Computed values

At the PBEsol level, CsRb2Au3Br6 (cesium rubidium gold bromide) (space group C2/m) shows a calculated smallest direct gap of 3.280 eV.
According to PBEsol+SOC, CrRu2Si (chromium ruthenium silicide) (space group R-3m) has a net magnetic moment μ of 0.00 μ_B/atom.
At the PBEsol level, intermetallic Mg3Ti2Ru (space group P4/mmm) (at the lattice parameters of Mg3Sc2Ru) shows a ρλ along the c-axis of 20.50 10⁻¹⁶ Ω m².
According to HSE06+D3(BJ), ordered W0.75Mo0.25S1.25Se0.75 (space group P3m1) has a frequency of the lowest Γ-point optical mode (negative values denote imaginary frequencies) of 22.68 cm⁻¹.
According to SG4, La3Bi2S (space group Immm) has an electronic density of states near the Fermi level (within about 0.2 eV) of 0.390 states/eV per atom.
According to r²SCAN+D3(BJ), Li3PO4 (space group P-3m1) has an E_f of -2.61 eV per atom. Experimentally, Li3PO4 (Pmn21) has a formation enthalpy of -2096 kJ/mol (powder, 298.15 K, evaluated thermochemical data).
At the SevenNet-0 (machine-learned potential) level, V2WRu (space group Fm-3m) (at 3 GPa) shows a frequency of the lowest Γ-point optical mode (negative values denote imaginary frequencies) of 113.9 cm⁻¹.
At the rVV10 level, ordered In0.5Ga0.5Br3 (space group C2) shows a calculated band gap of 1.86 eV.
At the GFN1-xTB (tight binding) level, HgCu2Br2I2 (space group P1) shows a G_VRH of 9.70 GPa, a modulus of elasticity (Hill average) of 25.06 GPa, a Hill-averaged Poisson ratio of 0.291, a speed of sound (longitudinal, polycrystalline) of 2.429 km s⁻¹ and a speed of sound (shear waves, polycrystal) of 1.318 km s⁻¹.
At the HSEsol level, intermetallic Pt7Ni2 (space group P-31m) shows a net magnetic moment μ of 0.49 μ_B/atom.
According to PET-OMat-S+D3(BJ) (machine-learned potential), Sn2ZrS5Se (space group P3m1) ((0001) plane strained biaxially by +0.8%) has a frequency of the lowest Γ-point optical mode (negative values denote imaginary frequencies) of 22.90 cm⁻¹.
According to PBEsol, ordered TlInBr0.5Cl2.5 (space group P1) has a mass density of 4.685 g/cc, a ⟨dNN⟩ of 2.717 Å, a lattice parameter along the a axis of 7.404 Å, a length of lattice vector b of 7.627 Å, a lattice constant c of 7.679 Å and a mean nearest-neighbour distance of Cl of 2.542 Å.
According to BEEF-vdW, Sn3Se4 (space group C2/m) (remark: doubtful: it includes the strain energy of another functional's geometry) has an E_f of -0.35 eV per atom.
According to SG4, AgNbWAl9 (space group Fmm2) has a calculated band gap of 0.00 eV.
According to HSE06, intermetallic Ni2In3 (space group P-3m1) (under uniaxial strain of +1.6% in the [11-20] direction) has an electronic density of states near the Fermi level (within about 0.2 eV) of 0.276 states/eV per atom, an E_strained − E_unstrained of 1.818 meV per atom and a uniaxial stress σ (positive in tension) of 2.058 GPa.
At the PBEsol level, B2PSb (space group I-42d) (at the lattice parameters of B2PAs) shows a calculated band gap of 0.81 eV.
At the HSE06 level, Cs2LiInCl6 (cesium lithium indium chloride) (space group P-3m1) (under uniaxial strain of +0.75% in the [1-100] direction) shows a volume of 30.3 Å^3/atom. Experiment gives unstrained Cs2LiInCl6 (R-3m) a volume of 28.02 Å³/atom (diffraction).
According to PBEsol, ordered Mg0.5Cd0.5S0.25Se0.75 (space group P3m1) (remark: without LO-TO splitting) has a highest-frequency Γ mode without LO–TO splitting of 349 cm⁻¹.
At the PET-OMat-S (machine-learned potential) level, MAX-phase GaV2C (remark: without LO-TO splitting) shows a highest-frequency Γ mode without LO–TO splitting of 685 cm⁻¹.
According to PET-OMat-S (machine-learned potential), Hf2La4Ca2ON (space group I4/mmm) has a B0 of 56 GPa.
According to MS0, intermetallic NbPt4 (space group I4/m) has an electronic density of states near the Fermi level (within about 0.2 eV) of 1.060 states/eV per atom.
At the WC level, Li2IrSb (lithium iridium antimonide) (space group F-43m) shows an electronic density of states near the Fermi level (within about 0.2 eV) of 0.460 states/eV per atom, an average Fermi velocity of 6.798 10⁵ m/s, a G_VRH of 36.15 GPa, a modulus of elasticity (Hill average) of 97.20 GPa, an elastic constant C11 of 122.5 GPa and an elastic constant C12 of 95.00 GPa.
At the PET-OMat-S+D3(BJ) (machine-learned potential) level, KCd2AlS4 (potassium cadmium aluminum sulfide) (space group I-42m) shows an E_f of -1.00 eV per atom.
At the PET-OMat-S (machine-learned potential) level, NbZr2C (niobium zirconium carbide) (space group Cmcm) ((010) in-plane biaxial strain of +3%, no out-of-plane cell relaxation) shows an E_strained − E_unstrained of 28.44 meV per atom and a mean biaxial stress (tension positive) of 8.403 GPa.
According to r²SCAN+rVV10, ordered Ga0.8Al0.2P0.4As0.6 (space group R3m) has a calculated band gap of 1.47 eV.
At the HSE06 level, wurtzite GaSb (space group P6_3mc) shows a calculated band gap of 0.71 eV. Experimentally, GaSb (P63mc) has a band gap of 0.84 eV (nanostructure, monochromated valence EELS onset).
At the HSEsol level, Ir2Si3 (iridium silicide) (space group P-3m1) shows a volume of 14.1 Å^3/atom.
According to LDA, o-HfO2 (space group Pca2_1) has a calculated band gap of 4.31 eV. Measurements on HfO2 (phase not stated) find a band gap of 5.6 eV (approximate, gate dielectric).
At the PBEsol level, GaN (gallium nitride) (space group R3m) ((0001) plane strained biaxially by -0.8%) shows a volume of 11.2 Å^3/atom. As measured, unstrained GaN (P63mc) has a volume of 11.52 Å³/atom (diffraction).
According to r²SCAN+rVV10, Sn3SSe2 (space group C2/c) (on the lattice of Pb3SSe2) has a calculated band gap of 0.00 eV.
At the LDA level, ordered GaP0.2Sb0.8 (space group R3m) (at the lattice parameters of In5PSb4) shows an electronic density of states near the Fermi level (within about 0.2 eV) of 0.095 states/eV per atom.
According to MACE-MPA-0 (machine-learned potential), Rh2InSn3 (space group Fmm2) has a speed of sound (shear waves, polycrystal) of 2.166 km s⁻¹ and a Debye temperature from elastic constants of 265.3 K.